Task: estimate the optB88-vdW result for intermetallic Fe3CoMnNi (P4mm) (remark: doubtful).
Answer: mean density of states in a window of roughly ±0.2 eV centred on E_F 1.229 states/eV per atom, DOS spin polarization near E_F 14.73 % and maximum site-projected spin moment 2.119 Bohr magnetons

Q: What does HSE06@PBE give for KNbO3 (P4mm) (-1% uniaxial strain along [100])?
A: The calculated band gap E_g is 3.5 eV.

Task: estimate the DFT-PBEsol result for intermetallic AuCuSn2 (P-3m1) (-3% [0001] uniaxial strain) (remark: doubtful).
Answer: energy relative to the unstrained structure 9.597 meV/atom

Q: What does DFT (r2SCAN) give for Y3TiO6 (P-62m) (+0.75% biaxial strain in the (0001) plane)?
A: The mean density of states in a window of roughly ±0.2 eV centred on E_F is 0.393 states/eV per atom, the DOS spin polarization near E_F is 79.58 %, the maximum site-projected spin moment is 0.663 Bohr magnetons, the energy relative to the unstrained structure is 0.679 meV/atom and the direction-averaged in-plane stress σ_ip (positive for tension) is 1.214 GPa.

Task: estimate the PET-MAD-S 1.6 (machine-learned potential) result for intermetallic InAlBi2 (R3m).
Answer: compression modulus 41 GPa

Q: What does SevenNet-0 (machine-learned potential) give for CdMgGa4O8 (F-43m) (-1% biaxial strain in the (001) plane)?
A: The V/N is 11 Å^3/atom.

Q: What does DFT (LDA) give for LuAu2 (I4/mmm)?
A: The mean density of states in a window of roughly ±0.2 eV centred on E_F is 0.308 states/eV per atom and the average electron speed at the Fermi level is 7.392 10⁵ m/s.

Task: estimate the r2SCAN+rVV10 result for intermetallic CoAgCu2 (P4/mmm) (pressurized to 7.5 GPa).
Answer: mean density of states in a window of roughly ±0.2 eV centred on E_F 0.427 states/eV per atom, average electron speed at the Fermi level 4.762 10⁵ m/s, DOS spin polarization near E_F -47.40 % and maximum site-projected spin moment 1.866 Bohr magnetons

Q: What does DFT-PBEsol give for olivine magnesium orthosilicate (-1.5% [100] uniaxial strain)?
A: The cell parameter a is 10.04 Å, the b-axis length is 6.005 Å, the lattice constant c is 4.774 Å, the calculated density is 3.247 g/cm3, the average nearest-neighbor distance ⟨d_NN⟩ is 1.760 Å and the minimum first-shell coordination distance d_min of Mg is 2.024 Å.
Experimentally, Mg2SiO4 (Pnma) has a = 10.207, b = 5.984, c = 4.754 Å (diffraction, on the paper's own axes). Experimentally, unstrained Mg2SiO4 (forsterite, Pnma) has a density of 3.222 g/cm³ (298 K, specific gravity).

Task: estimate the DFT-PBEsol result for scandium gallium aluminum nitride (Sc2GaAl3N6) (Cm).
Answer: ΔH_f -1.4 eV/atom

Task: estimate the DFT-PBEsol result for Ce1 Cu2 Ge1 Si1 (I4mm) (-1.6% equibiaxial strain in (100)).
Answer: lattice constant c 9.681 Å, calculated density 7.668 g/cm3, average nearest-neighbor distance ⟨d_NN⟩ 2.494 Å, minimum first-shell coordination distance d_min of Cu 2.325 Å, distance from copper to the furthest atom in its first coordination sphere 2.423 Å and (100) out-of-plane strain 1.057 %

Task: estimate the DFT-PBEsol result for indium gallium arsenide (InGa4As5) (I-4m2) (-3% equibiaxial strain in (110)) (remark: doubtful: the gap is so narrow that the bands may be inverted).
Answer: harmonic average of the effective mass of holes over crystal directions 0.045 m_0

Task: estimate the DFT-PBEsol result for tin molybdenum oxide (SnMoO5) (Amm2) (pressurized to 15 GPa) (remark: doubtful).
Answer: mean density of states in a window of roughly ±0.2 eV centred on E_F 0.136 states/eV per atom

Q: What does DFT-PBE give for beryllium magnesium mercury sulfide (BeMg3Hg3S7) (R3m)?
A: The harmonic average of the effective mass of holes over crystal directions is 0.389 m_0.

Task: estimate the SevenNet-l3i5 (machine-learned potential) result for bismuth nickelate (R3c) (remark: doubtful: it relaxed to a cell whose proportions differ from the given one's by over 8%; without LO-TO splitting).
Answer: highest-frequency Γ mode without LO–TO splitting 405 cm⁻¹

Q: What does HSE06@PBE give for 2H-WTe2 (P63/mmc) (+1.5% uniaxial strain along [1-100])?
A: The calculated lowest direct band-gap energy E_dir is 1.349 eV.